{"compound": "Sn4GeS5Se5", "space_group": "Cm", "system": "atomically thin sheet, 2 layers", "method": "r2SCAN+D3(BJ)", "calculated E_g [eV]": 0.8}
{"compound": "La2Ir5B4", "space_group": "Fmmm", "system": "Co at the Ir position (Co(Ir)) (site 2 of 3), 1 in 15", "method": "DFT-r2SCAN", "lattice constant a [Å]": 5.530, "b lattice parameter [Å]": 10.09, "unit-cell parameter c [Å]": 11.32, "⟨d_NN⟩ (dopant site, 4-fold coordination) [Å]": 2.132, "relative change in volume per atom [%]": -0.832}
{"compound": "aluminum orthoniobate (010) surface", "space_group": "P2_12_12", "system": "9.9 Å film", "method": "DFT-HSE06", "mean nearest-neighbour (NN) spacing [Å]": 1.851, "slab thickness between the outermost nuclei [Å]": 9.053, "shortest interatomic distance [Å]": 1.810}
{"compound": "ScAuAg (110) surface", "space_group": "P4/mmm", "system": "9.9 Å film", "method": "DFT-HSE06", "density of states N(E) averaged over approximately E_F ± 0.2 eV [states/eV per atom]": 0.473}
{"compound": "ZrTiN2", "space_group": "I4_1/amd", "system": "neutral Zr-on-Ti antisite (Zr(Ti)), 32-atom cell, from the pure elements", "method": "r2SCAN+SOC", "E_f [eV]": 0.0}
{"compound": "FeNi6Al", "space_group": "P4/mmm", "method": "PBEsol+DMFT", "largest long-lived d-shell local moment in the paramagnetic state [Bohr magnetons]": 2.481, "maximum instantaneous local moment of a d shell [Bohr magnetons]": 2.727}
{"compound": "black orthorhombic caesium lead iodide (001) surface", "system": "8.8 Å film", "measured": "CsPbI3 (orthorhombic perovskite, Pnma): ionisation energy = 6.25 eV (film, UPS with fitted band onset)", "method": "DFT-HSE06", "IP [eV]": 6.2}
{"compound": "In2Ga4Te5Se", "space_group": "Cm", "method": "HSE06+D3", "mean Ga–neighbor distance (4 nearest neighbors) [Å]": 2.624}
{"compound": "HfFeNiSi2 (100) surface", "space_group": "I-4m2", "system": "3.7 Å film", "method": "DFT-PBEsol", "remark": "doubtful", "density of states N(E) averaged over approximately E_F ± 0.2 eV [states/eV per atom]": 0.597}
{"compound": "La4O", "space_group": "R-3m", "system": "S at the O position (S(O)), 1 in 7", "method": "DFT-r2SCAN", "density of states N(E) averaged over approximately E_F ± 0.4 eV [states/eV per atom]": 1.083}
{"compound": "Mg3ZnHgSTe4", "space_group": "Cm", "method": "DFT (LDA)", "remark": "doubtful: it includes the strain energy of another functional's geometry", "mixing energy relative to Mg3Zn2STe4 and Mg3Hg2STe4 in the R3m structure [meV per atom]": -2.877}
{"compound": "Cu6ZnGa", "space_group": "P-6m2", "system": "neutral interstitial H atom (H(i)), 24-atom cell", "method": "DFT-r2SCAN", "density of states N(E) averaged over approximately E_F ± 0.4 eV [states/eV per atom]": 0.273}
{"compound": "BaRh2Zn2 (100) surface", "space_group": "I4/mmm", "system": "4.5 Å film", "method": "DFT-HSE06", "work function [eV]": 3.4}
{"compound": "D022 vanadium trialuminide", "space_group": "I4/mmm", "system": "Ti at the Al position (Ti(Al)) (site 2 of 2), 1 in 27", "method": "DFT-r2SCAN", "lattice constant a [Å]": 3.761, "unit-cell parameter c [Å]": 8.233, "⟨d_NN⟩ (dopant site, 12-fold coordination) [Å]": 2.739, "relative change in volume per atom [%]": 0.799}
{"compound": "BeHg3Te2S2", "space_group": "Amm2", "method": "r2SCAN50", "remark": "doubtful: it includes the strain energy of another functional's geometry", "mixing energy relative to BeHg3Te4 and BeHg3S4 in the Amm2 structure [meV per atom]": 62.08}
{"compound": "KNaMnH6", "space_group": "F-43m", "method": "vdW-DF-cx+SOC", "remark": "doubtful", "conduction-band effective mass [mₑ]": 2.62}
{"compound": "Sc5PBi2As2", "space_group": "Imm2", "method": "PET-OMat-S (machine-learned potential)", "B_0 [GPa]": 73}
{"compound": "Au4InSn2", "space_group": "Pbam", "system": "Mg substituting for In, 1 in 4", "method": "r2SCAN+rVV10", "remark": "doubtful", "density of states N(E) averaged over approximately E_F ± 0.4 eV [states/eV per atom]": 0.285}
{"compound": "monoclinic tungstic oxide", "space_group": "P2_1/c", "system": "Y at the W position (Y(W)) (site 2 of 2), 1 in 8", "measured": "undoped WO3 (P21/c): band gap = 2.72 eV", "method": "evGW0@r2SCAN", "remark": "doubtful: the k-mesh, or the interpolation on it, may be too coarse", "calculated width of the largest electronic gap close to E_F [eV]": 1.624, "calculated occupied-unoccupied gap [eV]": 1.624}
{"compound": "BaPd2Bi3", "space_group": "R-3m", "system": "neutral interstitial N atom (N(i)), 24-atom cell, from the pure elements", "method": "DFT-r2SCAN", "E_f [eV]": 3.4}
{"compound": "BaPt2AsSb", "space_group": "P21/m", "system": "(010) surface, 6.9 Å film", "method": "WC", "remark": "doubtful: the cell's symmetry or starting geometry may have kept it from a lower structure", "work function [eV]": 3.6}
{"compound": "CaIr2Zn4", "space_group": "I4/mmm", "method": "PET-OMAD-S (machine-learned potential)", "C44 [GPa]": 43.87, "Hill-averaged Poisson ratio": 0.343, "aggregate compressional wave velocity V_P [km/s]": 4.414, "speed of sound (shear waves, polycrystal) [km/s]": 2.157, "θ_D^el [K]": 289.8}
{"compound": "LaPt3Cu2", "space_group": "P6/mmm", "system": "neutral interstitial Pt (Pt(i)), 36-atom cell", "method": "DFT-HSE06", "density of states N(E) averaged over approximately E_F ± 0.4 eV [states/eV per atom]": 0.331}
{"compound": "Y3ZnAg2", "space_group": "P-3m1", "method": "PET-OMAD-S (machine-learned potential)", "speed of sound (shear waves, polycrystal) [km/s]": 2.040, "θ_D^el [K]": 240.4}